TiCu₅ (space group Cmmm); DFT (PBEsol); density of states within about 0.4 eV of the Fermi level: 0.736 states/eV per atom; shear modulus (Hill average): 51.92 GPa; Young's modulus (Hill average): 140.5 GPa; highest zone-centre vibration of the computed cell: 264.3 cm⁻¹; Poisson's ratio (Hill average): 0.353; longitudinal speed of sound in a polycrystal: 5.238 km/s
Na₂ZnFeF₆ (space group Amm2), superlattice with a 2 + 2 repeat; HSE06 hybrid DFT; largest spin moment on one atom: 3.730 μB
HfScNb₂ (space group Cmm2); DFT (PBEsol); volume: 19.7 Å³ per atom
In₂AlGaSe₆ (space group R3m), superlattice with a 1 + 1 repeat; r2SCAN+D3(BJ); density: 5.231 g/cm³; mean distance to the nearest neighbour: 2.488 Å; lattice constant a: 3.917 Å; lattice constant c: 57.34 Å; mean distance from Ga to its 4 nearest neighbours: 2.452 Å; mean distance from Al to its 4 nearest neighbours: 2.431 Å
SrCaMg₂Cu₄ (space group P4/mmm), superlattice with a 1 + 1 repeat; SCAN+rVV10 (remark: doubtful: it includes the strain energy of another functional's geometry); formation energy: -0.02 eV per atom
CrCoSi (space group P6₃/mmc); DFT (PBEsol); computed band gap: 0.00 eV
β-CuCNS (space group R3m); revTPSS; hole mass (harmonic mean over directions): 0.750 m_e
W₄RuRhAg₂ (space group Pmma), superlattice with a 2 + 2 repeat; r2SCAN meta-GGA; density of states within about 0.4 eV of the Fermi level: 0.696 states/eV per atom
MnCo2Ge (space group Fm-3m); HSE06 hybrid DFT (remark: doubtful: it includes the strain energy of another functional's geometry); formation energy: -0.22 eV per atom [experimental value: formation enthalpy = -127 kJ/mol, or -0.328 eV per atom (give or take 0.031, at 298 K, by direct synthesis calorimetry)]
ZrNbC (space group P3m1), 1 + 1 superlattice; DFT (PBEsol); formation energy: -0.57 eV per atom
AgGa₂S₃Br (space group Cm); HSE06 hybrid DFT (remark: doubtful); hole mass (harmonic mean over directions): 1.166 m_e
MgHgCd₂Se₄ (space group P222₁), superlattice with a 2 + 2 repeat; rSCAN; formation energy: -0.80 eV per atom
MgZnO₂ (space group P3m1), superlattice with a 1 + 1 repeat; DFT (PBEsol); computed band gap: 1.70 eV [experimental value: Mg0.5Zn0.5O (alloy): band gap = 4.5 eV (film)]
Mg₂SiAl₂ (space group P2/m); PET-OMAD-S (machine-learned potential); shear modulus (Hill average): 20.06 GPa; Young's modulus (Hill average): 54.20 GPa; highest zone-centre vibration of the computed cell: 342.4 cm⁻¹; Poisson's ratio (Hill average): 0.351; longitudinal speed of sound in a polycrystal: 5.978 km/s; transverse speed of sound in a polycrystal: 2.864 km/s
η-Fe₂C; HSE06 hybrid DFT (remark: doubtful); volume: 9.8 Å³ per atom
MgZn3Hg2Te2Se4 (space group Cm); DFT (PBEsol) (remark: doubtful: the gap is so narrow that the bands may be inverted); mean electron effective mass: 0.05 electron masses
ZrSe (space group Cmcm); LAK (remark: doubtful: it includes the strain energy of another functional's geometry); formation energy: -1.27 eV per atom
NbMoAs₂ (space group C2), superlattice with a 3 + 3 repeat; r2SCAN meta-GGA; density of states within about 0.4 eV of the Fermi level: 0.494 states/eV per atom; shear modulus (Hill average): 102.3 GPa; Young's modulus (Hill average): 258.7 GPa; Poisson's ratio (Hill average): 0.264; longitudinal speed of sound in a polycrystal: 6.186 km/s; transverse speed of sound in a polycrystal: 3.501 km/s
YLuTa₂S₈ (space group P2/m), superlattice with a 1 + 1 repeat; rVV10; bulk modulus: 38 GPa
La₂FeRuGe₂ (space group P-4m2), superlattice with a 1 + 1 repeat; HSE06 hybrid DFT; bulk modulus: 67 GPa
6R-TaS2 (space group R3m); HSE06+D3(BJ); volume: 17.9 Å³ per atom [experimental value: TaS2 (Fmm2): volume = 35.06 Å³/atom (diffraction)]
Sb₂S₂Te, two-dimensional crystal; r2SCAN+D3(BJ); formation energy: -0.13 eV per atom
FeIr₂Co (space group P4/mmm); DFT (PBEsol); bulk modulus: 288 GPa
NbZnCd₂ (space group P4/mmm); PET-OMat-S (machine-learned potential); bulk modulus: 98 GPa